Q: What does r²SCAN give for a neutral C vacancy (next to 5 Ta and 1 Zr) in ZrTa3C4 (I4/mmm) (40-atom cell, from the pure elements)?
A: The energy of formation is 0.73 eV.

Task: estimate the GGA-PBEsol result for the (001) surface of YCu4 (I4/mmm) (6.7 Å film).
Answer: E_surf 1.30 J m⁻²

Q: What does r²SCAN give for FrRbK₂Cl₄ (P2/m)?
A: The average volume per atom is 35.8 Å^3/atom.

Q: What does r²SCAN give for a 2D sheet of SnAsSe₃ (R3m) (1 monolayer)?
A: The vacuum work function is 5.12 eV.

Q: What does PET-OMat-S (machine-learned potential) give for RuCo₂AlC (P4/mmm)?
A: The ΔE_f is -0.22 eV per atom.

Task: estimate the PBEsol+DMFT result for Ti₂Nb₂GaC₃ (P6₃/mmc).
Answer: largest local d moment surviving at long times in the paramagnet 0.098 μ_B and highest instantaneous on-site magnetic moment of the d electrons 1.655 μ_B

Task: estimate the HSE result for Ti₃MoRu₂ (P4/mmm).
Answer: D(E) averaged from about 0.4 eV below to about 0.4 eV above E_F 0.544 states/eV per atom

Task: estimate the rev-vdW-DF2 result for BiAs₂SbSe₂Te₄ (Pm) (remark: doubtful: the cells may differ in a second way, such as a distortion that only some of them made, so their differences needn't come from the stated change).
Answer: energy relative to the composition-weighted average of Bi₃SbSe₂Te₄ and As₃SbSe₂Te₄ in their R3m forms 18.60 meV atom⁻¹

Q: What does HSE12s give for a (111)-oriented Rh₃Ga surface (Pm3̄m) (10.9 Å thick)?
A: The D(E) averaged from about 0.2 eV below to about 0.2 eV above E_F is 0.588 states/eV per atom.

Q: What does HSE give for TaVMo (Imma)?
A: The D(E) averaged from about 0.4 eV below to about 0.4 eV above E_F is 0.370 states/eV per atom.

Q: What does WC give for the point defect v_{In}× in Zr₃Au₂In (P4/mmm) (24-site supercell)?
A: The D(E) averaged from about 0.4 eV below to about 0.4 eV above E_F is 1.030 states/eV per atom.

Task: estimate the r²SCAN result for the (001) surface of Ti3Ta2C4 (C2/m) (6.5 Å film).
Answer: E_surf 2.75 J m⁻²

Task: estimate the HSE result for a (001)-oriented ordered Ge₀.₆Si₀.₄ surface (I4₁/amd) (20.9-Å-thick slab passivated with hydrogen).
Answer: slab thickness between the outermost non-H nuclei 19.51 angstrom and smallest separation between two non-hydrogen atoms 2.374 angstrom

Task: estimate the BEEF-vdW result for Ga₆AlAs₅Sb₂ (R3m).
Answer: theoretical energy separation between the highest filled and lowest empty states 0.000 eV

Q: What does HSE12s give for N substituting for C in Zr3AlC2 MAX phase (P63/mmc) (1 in 16)?
A: The D(E) averaged from about 0.4 eV below to about 0.4 eV above E_F is 0.221 states/eV per atom.

Q: What does TM give for CdSn₂Se₂S (I4/mmm) (remark: doubtful: it includes the strain energy of another functional's geometry)?
A: The energy relative to the composition-weighted average of CdSn₂S₃ and CdSn₂Se₃ in their I4/mmm forms is 6.821 meV atom⁻¹.

Q: What does GGA-PBEsol give for rutile molybdenum(IV) oxide (P4₂/mnm)?
A: The average volume per atom is 10.8 Å^3/atom.
Experimentally, it has a volume of 11.02 Å³/atom (diffraction).

Q: What does GAM give for Co4Pt4Ni (I4/mmm)?
A: The ΔE_f is -0.06 eV per atom.

Task: estimate the r²SCAN result for SrVAlS₄ (P4/nbm).
Answer: K_0 38 GPa

Task: estimate the GGA-PBEsol result for the point defect Pt_{Sc} (site 1 of 2) in scandium sesquisulfide (Sc₂S₃) (Fddd) (1 out of 16) (remark: doubtful: the moment doesn't fit the electron count, so bands are partly filled on this k-mesh).
Answer: total spin moment m_s of the cell 0.500 μ_B and largest local spin magnetic moment μ_spin 0.167 μ_B

Task: estimate the BEEF-vdW result for a (100)-oriented FeCoPt₂ surface (I4/mmm) (3.8 Å thick) (remark: doubtful: it includes the strain energy of another functional's geometry).
Answer: E_surf 2.06 J m⁻²

Task: estimate the GGA-PBEsol result for a (110) film of MnRhTe (about 11 Å thick (on the ordered crystal's own axes), with Ni for the outermost Mn).
Answer: net spin moment 0.77 μB/atom

Task: estimate the GGA-PBEsol result for Y₂Zn₅Si (P2₁/m).
Answer: D(E) averaged from about 0.4 eV below to about 0.4 eV above E_F 0.366 states/eV per atom

Task: estimate the GGA-PBEsol result for Cu₅PdIn₂SnSb (Pm).
Answer: ΔE_f -0.05 eV per atom